According to DFT-r2SCAN, Sn3MnTe4 (space group Pm-3m) has a highest spin magnetic moment among all atomic sites of 4.613 μ_B.
At the PBE+U level, ilmenite-type TiNiO3 shows a highest spin magnetic moment among all atomic sites of 1.780 μ_B. Measurements on it find an ordered moment of 2.25 μB (ilmenite, for Ni).
According to DFT-PBE, CoZr4P (space group P4/mcc) has a highest spin magnetic moment among all atomic sites of 0.000 μ_B.
According to DFT-PBE, NdLaO3 (space group P3m1) (-0.5% biaxial strain in the (0001) plane) has a highest spin magnetic moment among all atomic sites of 2.798 μ_B, an E(ε) − E(0) of 0.661 meV per atom and a half-trace of the in-plane stress tensor (compression negative) of -1.161 GPa.
At the DFT-PBE level, a sheet of CoC2N2S2 (+1.5% uniaxial strain in its plane, at right angles to a shortest lattice vector) shows a highest spin magnetic moment among all atomic sites of 0.763 μ_B, an E(ε) − E(0) of 1.913 meV per atom and a σ_2D (uniaxial, tensile positive) of 1.510 N/m.
At the WC level, AlFeLa2O6 (space group P4/mmm) (remark: doubtful) shows a highest spin magnetic moment among all atomic sites of 2.199 μ_B.
At the DFT-HSE06 level, perovskite NiKF3 shows a highest spin magnetic moment among all atomic sites of 1.756 μ_B. In the lab, it shows an ordered moment of 2.2 μB (cubic, for Ni, 4.2 K).
According to DFT-PBE, Ni2YB (space group P6_222) has a highest spin magnetic moment among all atomic sites of 0.000 μ_B.
At the DFT-r2SCAN level, Fe7Mn2Sr4O17 (space group P1) shows a highest spin magnetic moment among all atomic sites of 4.260 μ_B.
According to DFT-r2SCAN, MnVO3 (space group R3c) has a highest spin magnetic moment among all atomic sites of 4.158 μ_B.
At the DFT-PBE level, Mg6CdFeO8 (space group P4/mmm) shows a highest spin magnetic moment among all atomic sites of 3.545 μ_B.
According to DFT-PBEsol, ordered MnTe0.75Se0.25 (space group R-3m) (+1.5% uniaxial strain along [0001]) has a highest spin magnetic moment among all atomic sites of 3.944 μ_B, an E(ε) − E(0) of 0.819 meV per atom and a uniaxial stress (tension positive) of 0.962 GPa.
According to DFT-PBE, CoRh2O4 (space group Fd-3m) (-2.25% biaxial strain in the (001) plane, other dimensions held) has a highest spin magnetic moment among all atomic sites of 2.215 μ_B and a half-trace of the in-plane stress tensor (compression negative) of -10.12 GPa. Experimentally, unstrained CoRh2O4 (cubic spinel, Fd-3m) has an ordered moment of 3.11 μB (for Co, 4 K, neutron powder diffraction).
According to DFT-PBE, Cs2MnPtI6 (space group P-3m1) has a highest spin magnetic moment among all atomic sites of 4.292 μ_B.
At the PBEsol+U level, H4FeO2Cl2 (space group C2/m) (+1% biaxial strain in the (010) plane) shows a highest spin magnetic moment among all atomic sites of 3.775 μ_B.
At the mBJ level, CoCd3Se2S2 (space group Amm2) (spins ferromagnetic) shows a highest spin magnetic moment among all atomic sites of 2.621 μ_B.